Calculated properties

When a freestanding sheet of TaS2 in R-3m (2 layers) is calculated with DFT (LDA), the cleavage energy is 0.35 J/m².
We ran rev-vdW-DF2 on an In-on-Sn substitution (In_Sn) in HfSnS2Se2 in P3m1 (1 in 4) and found that its substitution energy is 0.28 eV.
We ran DFT (LDA) on a Hf-on-Na substitution (Hf_Na) in BaNaP6 in Cm (1 in 4) and found that its density of states within about 0.4 eV of the Fermi level is 0.189 states/eV per atom.
We ran r2SCAN+rVV10 on a neutral missing Pt atom (v_Pt) in PtAs2 in P-3m1 (27-atom cell, As-rich) (remark: doubtful: it includes the strain energy of another functional's geometry) and found that its formation energy is 0.84 eV.
When the (001) face of HfSe2 in P21/c (12.9 Å film) is calculated with DFT-PBE, the computed smallest direct gap is 1.089 eV. Experiment gives bulk HfSe2 (1T, P-3m1) a smallest direct gap of 2.02 eV (reflectivity).
We ran DFT-PBEsol on ThCo2As2 in P4/nmm and found that its net magnetic moment is 0.12 μB per atom.
When a neutral Li interstitial (Li_i) in ordered Sn0.375Si0.625 in P-43m (32-atom cell) is calculated with DFT (r2SCAN), the largest shift of a host atom is 0.042 Å.
When a freestanding sheet of BiSbS3 in Cm (2 layers) is calculated with PBE+D3(BJ), the ionization potential is 5.74 eV.
We ran DFT-PBE on the (11-20) face of In3AsSb2 in P3m1 (9.0 Å film) (remark: doubtful: it includes the strain energy of another functional's geometry) and found that its surface energy is 0.36 J/m².
We ran DFT (LDA) on GaAlAsBi in R3m and found that its density of states within about 0.4 eV of the Fermi level is 0.048 states/eV per atom.
When HgIn2S4 in Fd-3m is calculated with revPBE, the volume is 24.6 Å³ per atom. When it is measured, the volume is 22.57 Å³/atom (diffraction).
When a neutral missing Te atom (v_Te) (next to 2 Bi and 1 Sb) in a sheet of BiSbSeTe2 (20-atom cell) is calculated with DFT-PBEsol, the ionization potential is 4.79 eV.
When Na2HgO2 in I4/mmm is calculated with DFT-PBE, the volume is 16.1 Å³ per atom. As measured, it has a volume of 15.58 Å³/atom (diffraction).
When a neutral missing Zn atom (v_Zn) in Sc2ZnSiO6 in P21/c (40-atom cell) is calculated with DFT-PBEsol, the mean outward shift of the defect site's first shell of neighbours is 0.054 Å and the largest shift of a host atom is 0.236 Å.
We ran DFT (r2SCAN) on an In-on-Si substitution (In_Si) (site 4 of 4) in MoSi2C3 in P3m1 (25% In) and found that its density of states within about 0.4 eV of the Fermi level is 0.344 states/eV per atom.
When a neutral missing Pb atom (v_Pb) (next to 1 C) in Pb3C2Ge in P3m1 (24-atom cell) is calculated with DFT-PBE, the largest shift of a host atom is 0.770 Å.
We ran DFT-PBEsol on a neutral O vacancy (next to 1 Ta and 2 Y) in YTaO4 in I-4m2 (30-atom cell, from the pure elements) and found that its formation energy is 6.47 eV.
We ran DFT-PBE on Be5ZnO6 in P31m and found that its formation energy is -2.50 eV per atom.
When a neutral missing S atom (v_S) in RbLaS2 in R-3m (under -2% of biaxial strain in the (0001) plane, 28-atom cell) is calculated with PBE+D4 (remark: doubtful: the moment doesn't fit the electron count, so bands are partly filled on this k-mesh), the net spin moment of the cell is 0.750 μB and the largest spin moment on one atom is 0.173 μB.
When Ti2AlCu in P4/mmm is calculated with DFT-PBEsol, the density of states within about 0.4 eV of the Fermi level is 0.933 states/eV per atom.
When the (11-20) face of K4ZnAs2 in R-3m (8.5 Å film) is calculated with PBE0@PBE, the ionization potential is 3.64 eV.
We ran r2SCAN+D3(BJ) on the (11-20) face of ordered Ga0.6Al0.4P in R3m (3.9 Å film) and found that its ionization potential is 6.02 eV.
When the (11-20) face of Zn2PI in R3m (4.0 Å film) is calculated with HSE06@PBE, the computed smallest direct gap is 3.699 eV.
When LiMgOs2O6 in R32 is calculated with DFT-PBEsol, the computed band gap is 0.00 eV.
When Na2MgSeS in I212121 is calculated with LAK (remark: doubtful: the cell isn't fully relaxed), the hole mass (harmonic mean over directions) is 4.133 m_e and the energy of mixing from Na2MgSe2 and Na2MgS2 in the P-4m2 structure is 2.230 meV/atom.
We ran DFT (LDA) on a sheet of CdSn3O4 in Amm2 (1 layer) and found that its cleavage energy is 0.56 J/m².
When FePt in R-3m is calculated with PET-OMat-S (machine-learned potential), the formation energy is -0.13 eV per atom. In the lab, FePt (P4/mmm) shows a formation enthalpy of -45.9 kJ/mol (give or take 0.02).
When a Li-on-Ag substitution (Li_Ag) in AgO in P42/mmc (25% Li) is calculated with DFT-PBEsol, the lattice constant c is 5.370 Å, the mean distance from the doped site to its 4 nearest neighbours is 2.025 Å and the change in volume per atom is -8.767 %.
We ran DFT (r2SCAN) on a neutral missing Si atom (v_Si) (site 5 of 5) in ordered Si2.5Ge0.5C2 in Cm (30-atom cell, from the pure elements) (remark: doubtful) and found that its formation energy is 0.02 eV.
We ran DFT-PBEsol on the (110) face of alpha-YbH2 (5.9 Å film) and found that its surface energy is 0.98 J/m².
When the (11-20) surface of PtCoOSe in R3m (9.2 Å film) is calculated with DFT-PBEsol, the mean distance to the nearest neighbour is 2.001 Å, the distance between the film's outermost nuclei is 8.291 Å and the shortest distance between two atoms is 1.782 Å.
When ordered Ga0.6Al0.4P0.6As0.4 in R3m is calculated with PET-OMat-S (machine-learned potential), the bulk modulus is 71 GPa.